DFT results

When KCuS (P4/nmm) is calculated with r2SCAN, the total magnetic moment per atom is 0.00 μB/atom.

When Na3ZnMnO5 (P1) (double counting: following, kelvin: 600) is calculated with PBEsol+DMFT at 600 K, paramagnetic, the paramagnetic DMFT band gap is 1.3 eV, the largest long-time local moment (z component, paramagnetic DMFT) is 1.9 μB and the largest equal-time local moment along one axis in DMFT is 2.34 μB.

We ran optB86b-vdW on lead(II) oxide (R3m) and found that its density is 10.08 g cm⁻³ and its energy relative to the most stable decomposition products is 131 meV atom⁻¹. In the lab, PbO (phase not stated) shows a density of 9.5 g/cm³ (293 K).

We ran r2SCAN on CaRu2O6 (Pmn2_1) and found that its volume per atom is 11.7 Å³ per atom.

We ran PBE on CsCl-type TlI (Pm-3m) and found that its total magnetic moment per atom is 0.00 μB/atom.

When Li3ScCu3Al2 (P3m1) is calculated with PBE, the density is 3.84 g cm⁻³, the energy relative to the most stable decomposition products is 17 meV atom⁻¹, the E_coh is 3.19 eV/atom and the electronic DOS g(E_F) is 0.25 per eV per atom.

When titanium oxyfluoride (I4_122) is calculated with r2SCAN+U, the volume per atom is 17.0 Å³ per atom.

When Cs2NaVTe4 (C2) is calculated with G0W0 with the Bethe-Salpeter equation (from r2SCAN), the theoretical optical gap E_opt from G_0W_0 plus the Bethe-Salpeter equation is 1.09 eV, the G0W0-BSE energy of the first direct exciton is 1.15 eV and the lowest singlet exciton binding energy based on G0W0 quasiparticle energies is 0.70 eV.

We ran r2SCAN on Th3Pt4Sb4 (I-42m) and found that its enthalpy of formation is -1.02 eV/atom.

We ran r2SCAN+rVV10 on Rb2LaNb2O7Cl (P4/mmm) and found that its modulus of rigidity (G) is 34 GPa and its modulus of elasticity is 87 GPa.

When radium telluride (Fm-3m) is calculated with PBE, the volume per atom is 48.0 Å³ per atom.

We ran PBE on AlSeI (Pmn2_1) and found that its volume per atom is 36.4 Å³ per atom.

We ran r2SCAN+U on molybdenum trifluoride (Pm-3m) and found that its transport spin polarization for the optimal current direction is 0.0 %, its maximum altermagnetic spin splitting is 0.00 eV and its mean altermagnetic band splitting is 0.000 eV.

We ran r2SCAN on Cu3Tc4O12 (Im-3) (non-spin-polarized) and found that its density is 6.49 g cm⁻³, its E_coh is 5.04 eV/atom and its electronic DOS g(E_F) is 0.536 per eV per atom.

When Mn3SbTe2 (Cmcm) is calculated with r2SCAN, the volume per atom is 23.5 Å³ per atom.

When TlBaCuS3 (Cmcm) is calculated with HSE06, the theoretical band gap is 0.28 eV.

We ran r2SCAN on WCr6Pt (Pm-3) and found that its volume per atom is 13.9 Å³ per atom.

We ran r2SCAN on vanadium monoxide (Cmcm) and found that its largest atom-resolved magnetic moment is 1.97 μB, its saturation magnetization is 0.00 T and its energy of the lowest non-ferromagnetic order relative to the ferromagnetic state is -501 meV per magnetic atom.

When scandium vanadate (P2/c) is calculated with r2SCAN, the K_0 is 158 GPa. As measured, ScVO4 (zircon, I41/amd) has a bulk modulus of 178 GPa (300 K, high-pressure powder XRD).

We ran PBE+U linear response, Monte Carlo on NiF3 (R-3) (transition: Curie) and found that its Curie temperature from linear response is 166 K.

When TlSbF6 (R-3) is calculated with r2SCAN+rVV10, the enthalpy of formation is -2.50 eV/atom.

When Ge2H3I3 (P1) is calculated with rev-vdW-DF2, the volume per atom is 25.7 Å³ per atom.

We ran r2SCAN on LaCuCdAs2 (P3m1) and found that its volume per atom is 23.3 Å³ per atom.

We ran r2SCAN+U on Mg3VO4 (Cmmm) and found that its enthalpy of formation is -2.81 eV/atom.